Calculated properties

## WGeO4 [No. 216], under 1.5 GPa
GGA-PBEsol results
cell parameter a: 8.943 Å
crystallographic density D_x: 2.976 g/cc
average nearest-neighbor distance ⟨d_NN⟩: 1.827 Å
mean distance d_avg of the 4 nearest atoms from the Ge site: 2.099 Å

## 2H delafossite AgAlO2, biaxially strained by +1.5% in the (0001) plane
GGA-PBEsol results
cell parameter a: 2.925 Å
unit-cell edge length c: 12.13 Å
crystallographic density D_x: 6.166 g/cc
average nearest-neighbor distance ⟨d_NN⟩: 1.973 Å
shortest Al–X distance (X in the first shell): 1.936 Å
largest Al–ligand distance in the first coordination shell: 1.936 Å
experimental value: unstrained AgAlO2 (P63/mmc): a = 2.896, c = 12.219 Å (structure determination)

## Zr5CuSn3 [No. 193], uniaxial [0001] strain of +3%
r²SCAN results
cell parameter a: 8.600 Å
unit-cell edge length c: 6.055 Å
crystallographic density D_x: 7.500 g/cc
average nearest-neighbor distance ⟨d_NN⟩: 2.857 Å
shortest Zr–X distance (X in the first shell): 2.706 Å
largest Zr–ligand distance in the first coordination shell: 3.218 Å
experimental value: unstrained Zr5CuSn3 (P63/mcm): a = 8.6, c = 5.868 Å (X-ray diffraction)

## paraelectric LiNbO3, biaxially strained by -1% in the (0001) plane
GGA-PBE results
cell parameter a: 5.170 Å
unit-cell edge length c: 13.89 Å
crystallographic density D_x: 4.583 g/cc
average nearest-neighbor distance ⟨d_NN⟩: 1.961 Å
shortest Li–X distance (X in the first shell): 1.954 Å
largest Li–ligand distance in the first coordination shell: 1.954 Å
experimental value: unstrained LiNbO3 (R-3c): a = 5.138, c = 13.499 Å (diffraction); unstrained LiNbO3 (trigonal, R3c): density 4.65 g/cm³

## ordered GeSe0.5Te0.5 [No. 123], under 1.5 GPa
r²SCAN results
cell parameter a: 4.073 Å
unit-cell edge length c: 5.759 Å
crystallographic density D_x: 6.114 g/cc
average nearest-neighbor distance ⟨d_NN⟩: 2.879 Å

## Mo3Se2S4, sheet
GGA-PBE results
cell parameter a: 5.587 Å
average nearest-neighbor distance ⟨d_NN⟩: 2.440 Å
separation of the outermost nuclei along the surface normal: 3.450 Å

## Li2SnN2 [No. 164], uniaxial [0001] strain of +1.5%
GGA-PBEsol results
cell parameter a: 3.251 Å
unit-cell edge length c: 5.522 Å
crystallographic density D_x: 5.277 g/cc
average nearest-neighbor distance ⟨d_NN⟩: 2.094 Å
shortest N–X distance (X in the first shell): 2.055 Å
largest N–ligand distance in the first coordination shell: 2.251 Å

## MgCdHgSe3 [P3m1], -1.6% biaxial strain in the (11-20) plane
r²SCAN results
cell parameter a: 4.279 Å
unit-cell edge length c: 10.35 Å
crystallographic density D_x: 5.721 g/cc
average nearest-neighbor distance ⟨d_NN⟩: 2.603 Å
shortest Cd–X distance (X in the first shell): 2.636 Å
largest Cd–ligand distance in the first coordination shell: 2.642 Å

## NbS2Br2, nanosheet
r²SCAN results
cell parameter a: 6.662 Å
unit cell dimension b: 11.38 Å
average nearest-neighbor distance ⟨d_NN⟩: 2.394 Å
separation of the outermost nuclei along the surface normal: 4.055 Å

## Na2LiTe3 [Cmcm]
GGA-PBEsol results
cell parameter a: 14.08 Å
unit cell dimension b: 8.161 Å
unit-cell edge length c: 6.104 Å
crystallographic density D_x: 4.127 g/cc
average nearest-neighbor distance ⟨d_NN⟩: 3.046 Å

## Nb2C [P-3m1], +1% biaxial strain in the (0001) plane
GGA-PBEsol results
cell parameter a: 3.141 Å
unit-cell edge length c: 4.917 Å
crystallographic density D_x: 7.818 g/cc
average nearest-neighbor distance ⟨d_NN⟩: 2.189 Å
shortest C–X distance (X in the first shell): 2.189 Å
largest C–ligand distance in the first coordination shell: 2.189 Å
experimental value: unstrained Nb2C (Mo2C type, P-3m1): density 7.85 g/cm³ (x-ray); unstrained Nb2C (Mo2C type, pseudohexagonal, P-3m1): a = 3.128, c = 4.974 Å

## MoTiAgAl6 [No. 3], under 7.5 GPa
GGA-PBE results
cell parameter a: 4.828 Å
unit cell dimension b: 6.761 Å
unit-cell edge length c: 4.841 Å
crystallographic density D_x: 4.981 g/cc
average nearest-neighbor distance ⟨d_NN⟩: 2.619 Å